{"compound": "LaAgCdP2", "space_group": "P3m1", "method": "HSE06", "V/N [A^3/atom]": 22.5}
{"compound": "AsS2", "space_group": "P2_1", "method": "rVV10", "V/N [A^3/atom]": 23.1}
{"compound": "CaPdAuZn", "space_group": "R3m", "method": "WC", "V/N [A^3/atom]": 20.1}
{"compound": "LaAuSe2", "space_group": "C2/m", "method": "PBEsol", "V/N [A^3/atom]": 28.8}
{"compound": "L10 NiPd", "space_group": "P4/mmm", "method": "HISS", "remark": "doubtful: it relaxed to a cell whose proportions differ from the given one's by over 8%", "V/N [A^3/atom]": 13.7}
{"compound": "VMoF6", "space_group": "R-3", "method": "HSE06", "V/N [A^3/atom]": 14.1}
{"compound": "CdSiBi2", "space_group": "I-42d", "method": "optPBE-vdW", "V/N [A^3/atom]": 35.2}
{"compound": "Zr3N4", "space_group": "C2/m", "method": "r2SCAN", "remark": "doubtful: two programs disagree under PBEsol", "V/N [A^3/atom]": 13.6, "expt.": "Zr3N4 (I-43d): volume 10.94 Å³/atom (diffraction)"}